First-principles data

| compound | symmetry | case | theory | remark | result | observed |
|---|---|---|---|---|---|---|
| tetragonal AgNdTe2 | P-421m | - | r2SCAN+rVV10 | - | volume per atom 31.3 Å3/atom | - |
| MnPd12Bi3 | P4/mmm | - | r2SCAN meta-GGA | - | volume per atom 16.6 Å3/atom | - |
| tetragonal Sn4FeMn | P4/m | - | r2SCAN meta-GGA | - | volume per atom 20.2 Å3/atom | - |
| Na2GeO3 | Cmc21 | interstitial H | the study of a defect in DD-RSH-CAM (with r2SCAN's lattice and size correction) | - | Hi donor transition level below the CBM, calculated with DD-RSH-CAM 1.70 eV; DD-RSH-CAM acceptor transition level of the defect relative to the valence band maximum 6.19 eV; deepest defect level from the nearest band edge (DD-RSH-CAM) 1.70 eV; E_f(H_i⁺) at the VBM (DD-RSH-CAM, relative to H2 gas) -3.99 eV | - |
| monoclinic Cr20KS32 | P2/m | - | r2SCAN meta-GGA | - | volume per atom 19.4 Å3/atom | - |
| TaCoAs | Pnma | interstitial H | r2SCAN meta-GGA | in a cell of 24 atoms | binding energy of a single interstitial H atom -0.84 eV; lattice volume expansion due to a single hydrogen interstitial 2.8 Å^3 | - |
| monoclinic Ti3Mg4O10 | C2 | - | r2SCAN meta-GGA | - | bulk modulus B 149 GPa | - |
| trigonal Hf3C2N | P-3m1 | - | r2SCAN meta-GGA | - | calculated density 13.00 g/cc; energy relative to competing phases 7 meV/atom; cohesive energy 7.99 eV per atom; DOS at the Fermi level 0.15 per eV per atom | - |
| β-GaS | - | - | optB86b-vdW | - | calculated band gap Eg 1.58 eV | band gap 2.5 eV |
| monoclinic TcBi31As16TeS31 | Pm | - | r2SCAN+rVV10 | - | shear modulus 21 GPa; Young's modulus 53 GPa | - |
| triclinic Lu3GeV7WO24 | P1 | - | HSE06 hybrid DFT | - | E_f -2.68 eV per atom | - |
| rhombohedral LiTlBa2Mg4W2O24P4 | R3 | - | r2SCAN meta-GGA | - | total magnetic moment per atom 0.00 μ_B/atom | - |
| Li3La4ZnSbO4Te3 | Cm | Ca on La's site | a hydrogen-like model (on r2SCAN's band mass) | a hydrogen-like estimate | energy of the defect's acceptor level (E_VBM = 0) 0.02 eV; ionisation energy of the defect's deepest level with respect to the closer band edge 0.02 eV | - |
| CrB-type YSi | - | - | r2SCAN+rVV10 | - | total magnetic moment per atom 0.00 μ_B/atom | - |
| Cu4Al4TeS7 | Pm | - | SCAN | - | volume per atom 19.2 Å3/atom | - |
| BaUO4 | Pbcm | - | r2SCAN+rVV10 | - | E_f -3.48 eV per atom | formation enthalpy -1994 kJ/mol (compiled experimental value) |